Simulation summary

Mg₆Hf₂ZrIn₃ in C2/m; DFT (LDA) (remark: doubtful: it includes the strain energy of another functional's geometry); formation energy -0.17 eV per atom
MgSrRh4 in F-43m; PET-OMAD-S (machine-learned potential); formation energy -0.16 eV per atom
SnGeS4 in Cmmm; DFT-r2SCAN; density 4.076 g/cm³; mean distance to the nearest neighbour 2.434 Å; lattice constant a 8.466 Å; lattice constant b 8.481 Å; lattice constant c 3.626 Å; mean distance from the S site to its 3 nearest neighbours 2.494 Å
Cu₄As in I4/m, +1.2% axial strain in the [110] direction; DFT-PBEsol (remark: without LO-TO splitting); highest zone-center phonon frequency 209 cm⁻¹
HfZrTa₂V₄Ge₄ in I4mm; SCAN+rVV10; density of states within about 0.4 eV of the Fermi level 0.431 states/eV per atom
HgAlSeBr in Cm; DD-r²SCANH; computed band gap 3.18 eV
Au₂CaSiS₄ in Pmn2₁; vdW-DF2; computed smallest direct gap 2.026 eV
LaSr₄ in R3̄m; PET-OMAD-S (machine-learned potential); elastic constant C44 15.40 GPa; Poisson's ratio (Hill average) 0.105; longitudinal speed of sound in a polycrystal 3.284 km/s; transverse speed of sound in a polycrystal 2.181 km/s; elastic Debye temperature 198.0 K
VNi₂Si₂ in I4/mmm, keeping the TaNi₂Si₂ lattice; DFT-r2SCAN; mean distance to the nearest neighbour 2.344 Å; mean distance from the V site to its 16 nearest neighbours 2.910 Å
Ba₂Nb₂O₇ in C2/m, +1.5% axial strain in the [010] direction; G0W0+BSE; binding energy of the lowest direct exciton 1.655 eV; energy of the lowest bright exciton 4.330 eV; refractive index at 589 nm with excitons 1.898
GaAlBiSb in Cc, under +4.5% shear between [001] and [010]; SOGGA; lowest optical phonon at the zone centre (negative if imaginary) 37.20 cm⁻¹
HfAgSn₂ in P4/mmm; DFT-PBEsol; lowest optical phonon at the zone centre (negative if imaginary) 82.26 cm⁻¹; resistivity from phonons at 300 K (in the basal plane) 26.70 μΩ cm; resistivity from phonons at 300 K (along c) 24.98 μΩ cm; electron-phonon coupling constant λ 0.707; electrons' mean free path at 300 K 5.533 nm
Hf₂N₂Se in P6₃/mmc, biaxial ε∥ = -0.75%, (0001) plane; DFT-HSE06; computed smallest direct gap 2.903 eV; energy relative to the unstrained cell 1.968 meV/atom; mean in-plane stress, positive in tension -2.852 GPa
CaCu₂Sn₂ in C2/m; DFT-HSE06; volume 21.5 Å³ per atom
Zr₆GaSi in P6̄m2; DFT-PBEsol; volume 19.6 Å³ per atom
PbCd₃TeSSe₂ in Cm, keeping the PbZn₃TeSSe₂ lattice; DFT-r2SCAN (remark: doubtful: a control may not isolate what it is meant to, or may not be quite as described); computed band gap 1.72 eV
MgMoN2 in P63/mmc, at 6 GPa; DFT-r2SCAN; volume 9.4 Å³ per atom [measured: MgMoN2 (P63/mmc) at ambient pressure: volume = 9.68 Å³/atom (298 K, diffraction)]
Pb₄SSe₂Te in R3m, biaxial ε∥ = +1.5%, (112̄0) plane; vdW-DF-C09; volume 30.1 Å³ per atom
Re3Al2Si4 in C2; PET-MAD-S 1.6 (machine-learned potential); bulk modulus 196 GPa
Cd₃ZnS₃Te in Pm, +1% biaxial strain parallel to (010), zero out-of-plane strain; Stillinger-Weber (force field); energy relative to the unstrained cell 2.334 meV/atom; mean in-plane stress, positive in tension 1.437 GPa
TiNb5Sb2 in P-4m2; MACE-MPA-0 (machine-learned potential); bulk modulus 183 GPa
B₂NSb in I4̄2d; DSH; computed smallest direct gap 2.514 eV
W₂O₂Cl₅F in C2/m; r²SCAN+rVV10; density 4.383 g/cm³; mean distance to the nearest neighbour 2.104 Å; lattice constant a 5.831 Å; lattice constant c 5.719 Å; β of the conventional cell 96.33 °; mean distance from F to its nearest neighbour 2.060 Å
Ag2CuAsS4 in I-4; revPBE0; computed band gap 2.34 eV